Computed values

hexagonal lanthanum(III) oxide [P-3m1], +1.5% [1-100] uniaxial strain / hybrid DFT (HSE06) / atomic volume 16.4 Å^3/atom [observed: unstrained La2O3 (Ia-3): volume = 18.62 Å³/atom (diffraction)]
Ti4Pt4In2BiSb [I-4] / AM05 / atomic volume 19.7 Å^3/atom
monoclinic MoVS4 [P2/m] / BEEF-vdW (remark: doubtful: it relaxed to a cell whose proportions differ from the given one's by over 8%) / atomic volume 19.1 Å^3/atom
triclinic NaHgBiBr3Cl3 [P1] / AM05 / atomic volume 33.7 Å^3/atom
monoclinic C2H3AgClN [P2_1/m] / rVV10 / atomic volume 13.5 Å^3/atom
cubic Ba2GaTaO6 [Fm-3m] / DFT (LDA) / atomic volume 12.7 Å^3/atom
Ni2Si [Pmmn] / DFT (r2SCAN) / atomic volume 10.8 Å^3/atom [observed: Ni2Si (P63/mmc): volume = 10.22 Å³/atom (diffraction)]
orthorhombic InGa2N2Sb [Imm2] / hybrid DFT (HSE06) / atomic volume 19.3 Å^3/atom